First-principles data

| formula | space group | system | functional | remark | result | experimental value |
|---|---|---|---|---|---|---|
| VTe$_2$ | P6$_3$mc | - | hybrid DFT (HSE06) | - | highest spin moment of any atom 1.815 Bohr magnetons | - |
| AgNa$_2$CsO$_2$ | I4/mmm | - | DFT-LDA | doubtful | hole effective mass (harmonic mean over directions) 2.011 m0 | - |
| Ba$_6$SSe$_3$Te$_2$ | C2/m | - | DFT (PBEsol) | - | calculated energy gap 1.53 eV | - |
| TaMo5W3 | Imm2 | - | DFT (r2SCAN) | - | near-Fermi-level density of states (DOS, window half-width ≈ 0.2 eV) 0.427 states/eV per atom | - |
| YP | Pm-3m | - | DFT (r2SCAN) | - | formation energy -1.25 eV atom⁻¹ | YP (NaCl type, Fm-3m): formation enthalpy = -73.7 kcal/mol, or -1.6 eV/atom |
| FeNi | P4$_2$/mmc | started as Pmmm | DFT (r2SCAN) | - | net spin moment 1.78 μB/atom | Fe0.5Ni0.5 (alloy, Fm-3m): saturation moment per atom = 1.69 μB (experimental value quoted from Swartzendruber et al.) |
| Co$_2$RuMgC | P4/mmm | -3% biaxial strain in the (001) plane | DFT (r2SCAN) | doubtful | strain energy 29.69 meV atom⁻¹; avg. in-plane stress (+ = tension) -14.59 GPa | - |
| TaC | P-62m | -1% biaxial strain in the (10-10) plane | MACE-MPA-0 (machine-learned potential) | - | atomic volume 12.1 Å³/atom | unstrained TaC (Fm-3m): volume = 11.04 Å³/atom (diffraction) |
| Co$_2$Zr | Fd$\bar{3}$m | - | MACE-MPA-0 (machine-learned potential) | without LO-TO splitting | highest phonon wavenumber at q = 0 (without LO–TO splitting) 278 cm^-1 | - |
| YCuSnS3 | P21/m | +1.5% biaxial strain in the (001) plane | DD-RSH-CAM+SOC | - | calculated energy gap 2.28 eV | - |
| Sn$_4$Si$_7$C | Pm | +1% biaxial strain in the (010) plane | DFT (r2SCAN) | - | maximum first-shell bond length around carbon 1.930 Å; lattice strain perpendicular to the (010) planes -0.622 % | - |
| Ti$_2$Mo$_2$S$_3$Te$_5$ | P3m1 | - | HSE12s+SOC | - | near-Fermi-level density of states (DOS, window half-width ≈ 0.4 eV) 0.211 states/eV per atom | - |
| Bi$_2$SbTe$_3$ | P$\bar{3}$m1 | - | r2SCAN+D3(BJ) | - | length of lattice vector a 4.387 Å; unit-cell parameter c 24.49 Å; crystallographic density D$_x$ 7.506 g cm⁻³; mean nearest-neighbour distance 3.072 Å; minimum first-shell coordination distance d$_{min}$ of Te 3.056 Å; maximum first-shell bond length around tellurium 3.258 Å | - |
| Zr$_{27}$O$_{49}$ | P3m1 | -0.8% biaxial strain in the (11-20) plane | HSE12 | - | calculated energy gap 0.76 eV | - |
| C$_2$H$_6$N$_{10}$O$_2$ | P$\bar{1}$ | - | vdW-DF3-opt2 | - | calculated E$_g$^dir 3.128 eV | - |
| Al$_5$CuCo$_4$ | R$\bar{3}$m | +3% biaxial strain in the (0001) plane | EAM (force field) | - | atomic volume 13.8 Å³/atom | - |
| AlGa$_2$B$_2$As$_5$ | Cm | +1% biaxial strain in the (010) plane | hybrid DFT (HSE06) | - | calculated E$_g$^dir 1.125 eV | - |
| ZnAg$_2$GeTe$_4$ | I$\bar{4}$2m | - | BEEF-vdW | - | near-Fermi-level density of states (DOS, window half-width ≈ 0.2 eV) 0.150 states/eV per atom | - |
| Al$_3$Zn$_2$NiY$_3$ | P$\bar{6}$2m | -2% uniaxial strain along [0001] | DFT-LDA | - | near-Fermi-level density of states (DOS, window half-width ≈ 0.2 eV) 0.660 states/eV per atom | - |
| CaFeSb2O6 | R3 | - | MACE-MPA-0 (machine-learned potential) | - | polycrystalline shear modulus in the Voigt-Reuss-Hill approximation 33.23 GPa; Young's modulus (Voigt–Reuss–Hill average) 88.30 GPa; second-order elastic constant C$_{11}$ 183.3 GPa; second-order elastic constant C$_{12}$ 105.6 GPa; second-order elastic constant C$_{13}$ 67.77 GPa; second-order elastic constant C$_{33}$ 69.71 GPa | - |
| SnPb$_4$STe$_4$ | R$\bar{3}$m | - | r2SCAN-L | - | hole effective mass (harmonic mean over directions) 0.172 m0 | - |
| Ga$_2$Ni$_4$GdLa | P$\bar{6}$m2 | - | DFT (r2SCAN) | - | near-Fermi-level density of states (DOS, window half-width ≈ 0.2 eV) 0.619 states/eV per atom; spin polarization near E$_F$ 3.08 %; polycrystalline shear modulus in the Voigt-Reuss-Hill approximation 36.16 GPa; Young's modulus (Voigt–Reuss–Hill average) 96.15 GPa; second-order elastic constant C$_{11}$ 184.2 GPa; second-order elastic constant C$_{12}$ 81.87 GPa | - |
| SnZn$_3$Cu$_{12}$ | P4/mmm | at 8 GPa | DFT (PBEsol) | - | atomic volume 11.7 Å³/atom | - |
| InPtMnTi | F$\bar{4}$3m | - | DFT (r2SCAN) | doubtful | formation energy -0.46 eV atom⁻¹ | - |